Calculated properties

2H-gold, starting from hexagonal close packing; PET-MAD-S 1.6 (machine-learned potential); volume per atom 18 Å^3/atom; vs experiment: volume = 17.77 Å³/atom (diffraction)
ordered Zr₀.₅Ti₀.₅O₂ (P4̄m2, no. 115), under an applied pressure of 10 GPa; rigid-ion Morse (force field); volume per atom 10 Å^3/atom
disodium peroxide (P6̄2m, no. 189), biaxially strained by -1.6% in the (112̄0) plane; LDA; volume per atom 11 Å^3/atom; vs experiment: unstrained NaO (P-62m): volume = 12.48 Å³/atom (diffraction)
CdHgSe2 (P-4m2); PET-MAD-S 1.6 (machine-learned potential); volume per atom 29 Å^3/atom
cesium manganese trichloride (R3̄m, no. 166), -1.5% axial strain in the [11̄00] direction; PET-OMat-S (machine-learned potential) (remark: not the ground state); volume per atom 29 Å^3/atom; vs experiment: unstrained CsMnCl3 (R-3m): volume = 27.94 Å³/atom (diffraction)
Co3NiSi8 (Pm-3m); SCAN; volume per atom 12 Å^3/atom
high quartz (silicon dioxide), under an applied pressure of 4 GPa; BKS (force field); volume per atom 14 Å^3/atom; vs experiment: SiO2 (P6222) at ambient pressure: volume = 13.23 Å³/atom (diffraction)
PbSc₂TiO₆ (R32, no. 155); MACE-MPA-0 (machine-learned potential); volume per atom 13 Å^3/atom
γ′-TaCo₃; GGA-PBEsol; volume per atom 12 Å^3/atom; vs experiment: volume = 12.36 Å³/atom (diffraction)
CuPt-ordered In₀.₅Ga₀.₅As; GGA-PBE; volume per atom 27 Å^3/atom
B6N5As (R32); rVV10; volume per atom 11 Å^3/atom
CaCl2 (P42/mnm), at 6 GPa; MACE-MPA-0 (machine-learned potential); volume per atom 25 Å^3/atom; vs experiment: CaCl2 (Pnnm) at ambient pressure: volume = 28.09 Å³/atom (diffraction)
kesterite-type copper zinc tin sulfide; GGA-PBE; volume per atom 20 Å^3/atom; vs experiment: volume = 20.02 Å³/atom (293 K, diffraction)
cubic germanium monotelluride (Fm3̄m, no. 225); CHGNet 0.3.0 (machine-learned potential); volume per atom 27 Å^3/atom; vs experiment: volume = 27.16 Å³/atom (diffraction)
ordered Zr₀.₅Ti₀.₅S₂ (P3̄m1, no. 164); PBE+D3(BJ); volume per atom 20 Å^3/atom
rubidium hexafluoroarsenate(V) (R3̄, no. 148); r²SCAN; volume per atom 15 Å^3/atom
Ta₄WC₅ (C2/m, no. 12); PET-OMAD-S (machine-learned potential); volume per atom 11 Å^3/atom
IrNiSi₄ (R3̄m, no. 166); r²SCAN+rVV10; volume per atom 14 Å^3/atom
ordered AlP₀.₂₅Sb₀.₂₅As₀.₅ (I4̄, no. 82), biaxially strained by +2.4% in the (110) plane; GGA-PBEsol; volume per atom 25 Å^3/atom
tetragonal cuprous sulfide; r²SCAN; volume per atom 15 Å^3/atom; vs experiment: volume = 15.02 Å³/atom (diffraction)
ordered Sn₀.₀₆₂₅Ge₀.₀₆₂₅Si₀.₈₇₅ (P4̄2m, no. 111), -4.5% axial strain in the [100] direction; GGA-PBEsol; volume per atom 21 Å^3/atom
dititanium carbide (Fd3̄m, no. 227); GGA-PBEsol; volume per atom 13 Å^3/atom
cubic perovskite BaNbO3 (Pm-3m), -2% biaxial strain in the (001) plane; GGA-PBEsol; volume per atom 13 Å^3/atom; vs experiment: unstrained BaNbO3 (Pm-3m): volume = 13.18 Å³/atom (diffraction)
Lu₂ScTiO₆ (I4/m, no. 87); MACE-MPA-0 (machine-learned potential); volume per atom 12 Å^3/atom